Calculated properties

At the AM05 level, H(i)^× in TiTaMo2Si8 (space group C222) (24-atom cell, chemical potentials of the pure elements) (remark: doubtful: it includes the strain energy of another functional's geometry) shows a ΔEf of 1.02 eV. At the DFT (PBEsol) level, TaNb3P4 (space group C2) (remark: doubtful: it includes the strain energy of another functional's geometry) shows a formation energy of -1.09 eV/atom. At the SevenNet-0 (machine-learned potential) level, the (100) surface of Sc3Ga2N5 (space group C2/m) (13.9 Å film) shows a surface energy σ of 1.29 J/m2. At the PBE+D3(BJ) level, a nanosheet of Ga2TeSe (space group R3m) (1 ML) (remark: doubtful) shows an ionization energy of 5.06 eV. According to MS2, SnSiO4 (space group Cmmm) has a calculated electronic band gap of 2.18 eV. At the DFT (PBE) level, Zr(Lu) in B2 LuAu (space group Pm-3m) (dopant: Zr, 12.5%) shows a N(E) within ~0.4 eV of EF of 0.698 states/eV per atom. According to optB86b-vdW, Ti2SiGe (space group C2/m) has a N(E) within ~0.4 eV of EF of 0.575 states/eV per atom. According to DFT (PBE), V(Ga)^× (site 2 of 2) in Lu3GaO6 (space group R-3) (40-atom cell, chemical potentials of the pure elements) (remark: doubtful: it includes the strain energy of another functional's geometry) has a ΔEf of 8.63 eV. At the DFT (PBEsol) level, a (11-20) slab of Ge3C (space group P3m1) (t_film = 7.2 Å) shows an ionization energy of 4.44 eV. According to PBE0, Bi(Te) (site 1 of 2) in Mg3STe2 (space group P3m1) (1 of 8 replaced) has a calculated E_LUMO − E_HOMO of 0.000 eV. At the DFT (PBEsol) level, Ge substituting for Al in fluorite-type Al2Cu (space group Fm-3m) (6.25% Ge) shows a N(E) within ~0.4 eV of EF of 0.283 states/eV per atom. At the r2SCAN meta-GGA level, the (10-10) surface of Mg3Zn2CdO6 (space group P31m) (14.9 Å film) shows a nearest-neighbor distance averaged over all atoms of 1.959 Å, a distance between the top and bottom atomic planes of the slab of 13.70 Å and a shortest interatomic distance d_min of 1.856 Å. At the PET-MAD-S 1.6 (machine-learned potential) level, a (10-10) slab of VMoN2 (space group P-3m1) (t_film = 9.6 Å) shows a surface energy σ of 2.15 J/m2. According to DFT (PBE), V(Hf)^× (site 1 of 3) in Hf3ZrNb2N6 (space group P3m1) (simulation box of 36 atoms) has an average outward breathing displacement of the defect's nearest neighbours of 0.096 Å and a largest atomic shift in the host crystal of 0.174 Å. When NbN (phase not stated) is measured, the work function is 3.92 eV. According to DFT (PBE), a (11-20) slab of WC-type NbN (space group P-6m2) (t_film = 8.8 Å) has a work function of 3.64 eV. Experiment gives Pd2Ga (Pnma) a volume of 14.43 Å³/atom (295 K, diffraction). At the DFT (PBEsol) level, Pd2Ga (space group Pnma) shows an average volume per atom of 14.3 Å^3/atom. In experiments on bulk HfO2 (monoclinic, P21/c), the band gap is 5.7 eV. At the DFT (PBEsol) level, the (010) surface of monoclinic HfO2 (space group P21/c) (7.7 Å film) (remark: doubtful: the cell's symmetry or starting geometry may have kept it from a lower structure) shows a calculated electronic band gap of 1.99 eV. At the DFT (PBEsol) level, RbKBi4 (space group I-4m2) shows a mass per unit volume of 7.490 g/cm^3, a nearest-neighbor distance averaged over all atoms of 3.485 Å, a K–neighbour distance averaged over the 16 closest atoms of 3.975 Å and a Rb–neighbour distance averaged over the 16 closest atoms of 3.975 Å. According to HSEsol, P(O) (site 1 of 2) in HfThSi2O8 (space group I-4m2) (1 of 24 replaced) has a calculated E_LUMO − E_HOMO of 1.854 eV, a net magnetic moment of the simulation cell (spin only) of 1 μ_B and a maximum local spin moment of 0.280 μ_B. In experiments on GeBi2Te4 (R-3m), the band gap is 0.18 eV. At the PBEsol0 level, GeBi2Te4 (space group R3m) (remark: doubtful: the step to a band edge, which was taken from another method's bands, may not hold here) shows a calculated electronic band gap of 0.92 eV. According to DFT (PBEsol), Zr4Ni7Ge6 (space group Im-3m) (remark: doubtful: it includes the strain energy of another functional's geometry) has a formation energy of -0.69 eV/atom. Measurements on Fe (Im-3m) find a mean surface energy of 2.1 J/m² (generally measured just below the melting point). At the MEAM (force field) level, a (111) slab of Fe (space group Fm-3m) (t_film = 3.9 Å) shows a surface energy σ of 2.08 J/m2. According to DFT (PBEsol), Li3NbS4 (space group P-43m) has a bulk modulus of 12 GPa. In the lab, PtMn (P4/mmm) shows a = 2.83, c = 3.665 Å (L1_0, primitive tetragonal cell). At the DFT (PBE) level, L10 PtMn shows a unit cell dimension a of 2.939 Å, a c lattice constant of 3.499 Å, a mass per unit volume of 13.74 g/cm^3, a nearest-neighbor distance averaged over all atoms of 2.717 Å and a Pt–neighbour distance averaged over the 8 closest atoms of 2.717 Å.